Simulation summary

crystal  space group  case  method  remark  result  measured
K2MgBrClI2  Immm  -  PBEsol  -  V/N 33.0 Å³/atom  -
Sb3Al2N5  I-4m2  fixed In3Al2N5 cell  HSE06  -  computed E_gap 0.00 eV  -
h-BN  P63/mmc  under 4 GPa  r²SCAN0  doubtful: the step to a band edge, which was taken from another method's bands, may not hold here  computed E_gap 6.59 eV  BN (h-BN, P63/mmc) at ambient pressure: band gap = 5.97 eV (approximate)
LiIrTe2  P-3m1  -  HSE06  -  computed E_gap 0.59 eV  -
Pd  -  (111) in-plane biaxial strain of -0.75%  PBEsol  -  V/N 14.5 Å³/atom  unstrained Pd (Fm-3m): volume = 14.71 Å³/atom (diffraction)
HfTiNi2Ge4  P4mm  -  PBEsol+DMFT  -  computed E_gap 0.00 eV  -
In2Ga3BN6  Pmm2  -  HSE06  -  computed smallest direct gap 1.781 eV; hole effective mass (harmonic mean over directions) 0.459 m0  -
NbNi2Cu  P4/mmm  fixed NbIr2Cu cell  HSE06  without LO-TO splitting  highest phonon wavenumber at q = 0 (without LO–TO splitting) 171 cm-1  -
ordered Nb0.5Ta0.5Mo2  Cmmm  -  r2SCAN  -  total EPC strength λ 0.203; electronic mean free path at T = 300 K 22.13 nm  -
SrAg2GaGe  Imm2  -  r2SCAN  -  crystal density 6.792 g/cm³; average nearest-neighbor distance ⟨d_NN⟩ 2.759 Å; lattice constant a 4.254 Å; b 4.516 Å; c 11.35 Å; average first-shell bond length around the Ag site 2.703 Å  -
Sr2MnTeO6  I4/m  -  PBE0-1/3  not the ground state  computed E_gap 3.75 eV  -
Mg2ScIn  P4/mmm  -  HSE06  -  computed E_gap 0.00 eV  -
MoRu2Al  P4/mmm  -  PBEsol+DMFT  -  largest long-lived d-shell local moment in the paramagnetic state 0.143 μB; largest equal-time local magnetic moment of any d shell 1.780 μB; quasiparticle mass enhancement 1.150  -
L10 AuCu  P4/mmm  -0.8% uniaxial deformation along [001]  WC  doubtful  Fermi velocity averaged over the Fermi surface 9.323 10⁵ m/s  -
TlSbTeO6  P312  (0001) in-plane biaxial strain of +1%  r2SCAN  -  lowest ω_opt(Γ) (< 0 if imaginary) 46.30 cm-1; relative permittivity ε_r (electronic contribution, averaged over directions) 3.563; direction-averaged n(0) 1.888; Δn (n_e − n_o) -0.091  -
LaTlO3  P63/mmc  -  r²SCAN+D3(BJ)  doubtful  hole effective mass (harmonic mean over directions) 3.598 m0  -